{"formula": "tetragonal LaC2", "case": "uniaxial [001] strain of -0.8%", "xc": "DFT (PBE)", "mean atomic volume [Å³ per atom]": 17, "experiment": "unstrained LaC2 (I4/mmm): volume 16.95 Å³/atom (diffraction)"}
{"formula": "AlCuNi", "sg": "P3m1", "xc": "DFT (PBEsol)", "mean atomic volume [Å³ per atom]": 12}
{"formula": "ordered Ge0.9375Si0.0625", "sg": "P3m1", "xc": "Tersoff (force field)", "mean atomic volume [Å³ per atom]": 22}
{"formula": "Fe3Mn3Ge2", "sg": "R-3m", "xc": "DFT (PBEsol)", "remark": "doubtful", "mean atomic volume [Å³ per atom]": 11}